First-principles data

Crystal & Symmetry & System & expt. & Theory & Remark & Volume [Å³/atom] \\
\hline
cubic ZnNiFeTi & F-43m & - & - & DFT-PBEsol & - & 11.9 \\
hexagonal HfMo4SiN2 & P-6m2 & - & - & DFT-r2SCAN & - & 13.7 \\
cubic Bi4IrCo3Ti4 & P-43m & - & - & DFT-PBEsol & - & 18.2 \\
tetragonal Rh4Cr3 & I4/mmm & -3% (001) biaxial strain & - & PET-OMat-S (machine-learned potential) & - & 12.7 \\
monoclinic Zn4TeSSe2 & Cm & uniaxial [010] strain of -2.4% & - & Stillinger-Weber (force field) & - & 23.4 \\
monoclinic IrOs2 & C2/m & - & - & DFT-PBEsol & - & 14.0 \\
monoclinic C8H7SbO2 & P2_1 & - & - & r2SCAN+D3(BJ) & - & 11.8 \\
IrPb & Cmcm & - & IrPb (P63/mmc): volume 19.21 Å³/atom (diffraction) & PET-OMAD-S (machine-learned potential) & - & 20.8 \\
Hf2Pt2Co2ZnGa & P-4m2 & - & - & DFT-r2SCAN & doubtful & 15.2 \\
monoclinic Al2GaInP2SbAs & Cm & -3% (010) biaxial strain & - & DFT-r2SCAN & - & 23.4 \\
tetragonal CdPb3Se4 & I4/mmm & ordered I4/mmm structure & - & GFN1-xTB (tight binding) & - & 25.8 \\
cubic VHf & Pm-3m & ferromagnetic alignment & - & DFT (LDA) & doubtful & 16.4 \\